Calculated properties

## K2CdTiSe4 (I-42m)
QSGW results
smallest direct gap from quasiparticle self-consistent GW: 3.40 eV

## monoclinic Hg₂GeTe₄ (Pc)
QSGW results
smallest direct gap from quasiparticle self-consistent GW: 1.07 eV
measured: Hg2GeTe4 (I-4): band gap 0.4 eV (polycrystal, Goldsmid-Sharp estimate from the measured Seebeck maximum)

## cubic SiC₃ (F4̄3m)
QSGW results
smallest direct gap from quasiparticle self-consistent GW: 3.12 eV

## w-BAs
QSGW results
smallest direct gap from quasiparticle self-consistent GW: 3.52 eV
measured: BAs (F-43m): smallest direct gap 4.12 eV (298 K, ellipsometry)

## cubic RuC (F4̄3m)
QSGW results
smallest direct gap from quasiparticle self-consistent GW: 1.34 eV